## HgIn [R3̄m, rhombohedral]
LDA results
density of states within about 0.2 eV of the Fermi energy: 0.400 states/eV per atom
mean Fermi velocity ⟨v_F⟩: 12.76 10⁵ m/s

## phosphorus (P), isolated sheet
PET-OMat-S (machine-learned potential) results
lowest zone-center optical phonon frequency (negative if imaginary): 434.3 cm⁻¹

## NaSnP [P6₃mc, hexagonal], +3% biaxial strain in the (10-10) plane
r2SCAN results
conduction-band effective mass: 0.29 m_e

## ZnIn2S4 [P63mc], -3% uniaxial strain along [1-100], other dimensions held
optB88-vdW results
E(ε) − E(0): 6.105 meV/atom
axial stress under uniaxial loading (tensile positive): -2.799 GPa

## TiTa [Cmmm, orthorhombic], +1% biaxial strain in the (001) plane
EAM (force field) results
remark: without LO-TO splitting
highest phonon wavenumber at q = 0 (without LO–TO splitting): 243 cm⁻¹

## Cu3PBi [Pmm2]
PBEsol results
density: 8.117 g/cm³
average nearest-neighbour interatomic distance: 2.382 Å
a-axis length: 3.263 Å
cell length b: 3.860 Å
lattice parameter c: 6.995 Å
average distance from the Bi site to its 6 nearest neighbors: 2.773 Å

## lutetium hafnate pyrochlore
PBEsol results
average electronic part of the relative permittivity: 4.714
mean long-wavelength refractive index: 2.171
optical anisotropy Δn (n_e − n_o): 0.000

## potassium yttrium tetrafluoride (KYF₄) [R3̄m, rhombohedral]
PBE results
calculated E_g^dir: 7.164 eV

## PbSrTi₂O₆ [Pmm2, orthorhombic]
SevenNet-0 (machine-learned potential) results
formation energy per atom: -2.8 eV per atom

## titanium orthosilicate (TiSiO₄) [F4̄3m, cubic], at 6 GPa
WC results
remark: doubtful
hole effective mass m_h* harmonically averaged over directions: 1.612 m_e

## GeZrO₃ [Amm2, orthorhombic]
HSE06@PBE results
calculated E_g^dir: 4.197 eV

## cobalt triantimonide (CoSb₃) [Im3̄, cubic]
PBEsol results
G_VRH: 63.39 GPa
Hill Young's modulus E_H: 156.1 GPa
elastic stiffness c11: 205.0 GPa
elastic stiffness c12: 42.67 GPa
elastic stiffness c44: 53.70 GPa
experiment: shear modulus = 57 GPa (skutterudite, 298 K, 95% dense), Young's modulus = 148 GPa (ultrasound and nanoindentation)